TiIrCu [Cmcm, orthorhombic] by HSEsol+SOC → mean atomic volume 14 A^3/atom
Zr2Si2TeSe [P4mm, tetragonal], -2% equibiaxial strain in (110) by PBEsol → lowest ω_opt(Γ) (< 0 if imaginary) 97.38 1/cm
Fr3LuF6 [I4/m] by r2SCAN → mean atomic volume 24 A^3/atom
K4Pt2SeS3 [C2, monoclinic] by PBEsol → mean atomic volume 24 A^3/atom
In2Ga2PSb3 [P3m1, trigonal], +0.8% [0001] uniaxial strain by PBEsol → mean atomic volume 29 A^3/atom
PdAu2Zn2 [R-3m] by r2SCAN → lattice parameter a 4.309 Å, unit cell dimension c 14.42 Å, ρ_calc 13.56 g/cm^3, ⟨dNN⟩ 2.626 Å, shortest bond length from Au to its first coordination sphere 2.618 Å, longest Au bond length in the first coordination shell 3.284 Å
NbPd2 [Immm, orthorhombic], P = 6 GPa by PET-OMat-S (machine-learned potential) → lowest ω_opt(Γ) (< 0 if imaginary) 134.3 1/cm
K2Li2TiSe4 [C222], +0.75% shear strain between [100] and [001] by r2SCAN → static relative permittivity 11
Hf2Zr2S3Se5 [P3m1, trigonal], (0001)-plane biaxial strain: +3%, cell clamped out of plane by HISS → calculated VBM–CBM gap 1.7 eV
Cu2MnZrSe4 [Fmm2, orthorhombic] by HSE06 → calculated VBM–CBM gap 2.1 eV
orthorhombic LaGaO3 [Pnma, orthorhombic], under +2.4% shear between [100] and [010] by PBEsol → calculated VBM–CBM gap 3.6 eV [experiment: unstrained LaGaO3 (Pnma): band gap = 4.4 eV]
rutile SnO2 [P4_2/mnm, tetragonal], -3% [110] uniaxial strain by mBEEF → ΔE vs. the undeformed cell 15.93 meV/atom, tension-positive uniaxial stress -13.28 GPa
ordered AlP0.4As0.6 [R3m, rhombohedral] by r2SCAN → mean atomic volume 22 A^3/atom
B2 CoAl [Pm-3m, cubic], +1% equibiaxial strain in (111) by AM05 → lowest ω_opt(Γ) (< 0 if imaginary) 330.0 1/cm
BaMgB2O5 [C2, monoclinic], -1% equibiaxial strain in (100) by SevenNet-0+D3(BJ) (machine-learned potential) → mean atomic volume 13 A^3/atom
Na5BrI4 [I4/mmm] by PBEsol → θD from elastic constants 168.6 K